First-principles data

AlPO4 molecular sieve with AFI topology at 5 bar and 370 K, 10% SF6 in N2 / our DFT code (PBE-D4) / separation selectivity: 313
CsPaO3 (C2/m) / r²SCAN / formation energy from the elements: -3.25 eV atom⁻¹
Sc–VO–Sc complex (threefold O site) in 4-nm-thick HfO2 on 4.5-nm-thick SiO2 / our DFT code (r2SCAN, Freysoldt) / EB: 1.63 eV / memory window: 2.62 V / common logarithm of the retention lifetime in seconds: 11.2 / log₁₀ of the erasing time in s: -2.45
InAs incorporating 47% GaAs and 10^18.5 zinc atoms per cm³, grown at 850 °C with anion share 0.6 under a hydrogen pressure of 10^−1 bar and subsequently heat-treated at 400 °C / VASP (PBEsol) / log10 of the hole concentration in cm⁻³: 18.57 / acceptor level measured from the valence-band edge: 0.0181 eV / dopant supersaturation: -0.960 eV
PtGe2 (platinum digermanide) (Pnnm), (101) face / PBE / surface energy σ: 0.70 J/m^2
nickel aluminum silicide (Ni5Al3Si7) (C2), ion: H, by: interstitial, directions: 1 / a learned potential (on structures that it relaxed and DFT didn't) / MLIP migration barrier of interstitial H along the lowest-energy path: 0.26 eV
Pb2SiO5 (C2/c) / r2SCAN+rVV10 / total magnetic moment per atom: 0.00 μB/atom
CaSn2N2 (P-3m1) / r2SCAN+rVV10 / formation energy from the elements: -0.47 eV atom⁻¹
intermetallic Tb2NiIr (Pmc2_1) / r²SCAN / ρ_calc: 11.37 g/cm^3 / density of states at the Fermi energy: 0.609 per eV per atom
TlPb2O2Br (P2_1/m) / HSE06+D3 / V/N: 23.7 Å3/atom
K2Zr11NbTe8 (Pmma), (010) surface / r²SCAN / vacuum work function: 0.96 eV
NiTa3S6 (P6322) / r²SCAN / highest magnetic moment on any atom: 1.19 Bohr magnetons / magnetization: 0.00 T / absolute spin polarisation at the Fermi level: 0.0 % / energy advantage of parallel spin alignment over the best alternative arrangement: -14 meV per magnetic atom
intermetallic Ta2NbPb (P4/nmm) / r2SCAN+rVV10 / total magnetic moment per atom: 0.00 μB/atom
uranium nickel silicide (UNi10Si2) (P4/nmm), interstitial C (C_{i}) / r²SCAN / binding energy of an extra carbon atom to the host lattice: -1.10 eV / excess volume of the cell with one added C atom over the pristine cell: 7.3 Å3 / change in total magnetic moment of the cell on adding one C atom: 0.00 Bohr magnetons
Ru: the Ru(0001) surface with 3 N and 2 H added, structure 7b60a3 / our DFT code (PBEsol) / energy relative to the starting structure: -0.36 eV
Cs3TaSe4 (Pnma) / HSE06 / calculated bandgap energy: 3.31 eV
BaSi2P2ON6 (Pmn2_1) / r²SCAN / modulus of rigidity: 91 GPa / Young's modulus (Y): 221 GPa
Li3LaI6 (C2/m), Te on I's site / r2SCAN+rVV10 / emission linewidth at RT: 0.49 eV / HR factor of the defect: 38.5
Cl/Si1Ge2Si3/NC under 1% tensile strain at a hole sheet density of 2.45×10¹³ cm⁻² / our DFT code (LDA, rigid bands) / energy-gap Stark shift: 145 meV
AcBO3 (P2_1/m) / r2SCAN+rVV10 / total magnetic moment per atom: 0.00 μB/atom
zirconium platinum gallium antimonide (Zr2Pt2GaSb) (P-4m2) / r²SCAN / formation energy from the elements: -1.12 eV atom⁻¹
NaHf3Pd4Pt (P4/nmm) / r2SCAN+rVV10 / V/N: 18.3 Å3/atom
TiSiTe (P4/nmm) / r2SCAN+D4 / total magnetic moment per atom: 0.00 μB/atom
barium aluminum actinium telluride (BaAlAc3Te3) (Pm-3m) / r2SCAN+rVV10 / formation energy from the elements: -1.48 eV atom⁻¹
intermetallic TmNi4In (F-43m) / r²SCAN / formation energy from the elements: -0.40 eV atom⁻¹
barium thorium silicide (Ba2Th5Si12) (P6/mmm) / r2SCAN+rVV10 / V/N: 23.1 Å3/atom
SnF2 (Fm-3m) / r²SCAN / modulus of rigidity: 22 GPa / Young's modulus (Y): 61 GPa [lab value: SnF2 (monoclinic, C2/c): shear modulus 12.06 GPa (single crystal, 293 K, Hill average of single-crystal constants, ultrasonic pulse)]
rubidium magnesium phosphide (RbMgP) (P4/nmm) / r2SCAN+rVV10 / V/N: 26.3 Å3/atom
MgAs4 (P41212) / r²SCAN / ρ_calc: 4.58 g/cm^3 / cohesive energy per atom: 2.94 eV atom⁻¹ [lab value: density 4.62 g/cm³]
intermetallic PrScPt (I4/mmm), no spin / r²SCAN / V/N: 24.4 Å3/atom
(Li, S)-codoped ZnTe (10^17.35 and 10^20.7 cm⁻³, respectively) grown at 770 °C and an anion share of 1 / HSE (33% exact exchange) defect energies in mass action (remark: in holes, at the solubility limit) / log₁₀(doping limit/cm⁻³): 19.52
L12 La3In (Pm-3m) / PBE / V/N: 32.7 Å3/atom [lab value: volume 32.88 Å³/atom (diffraction)]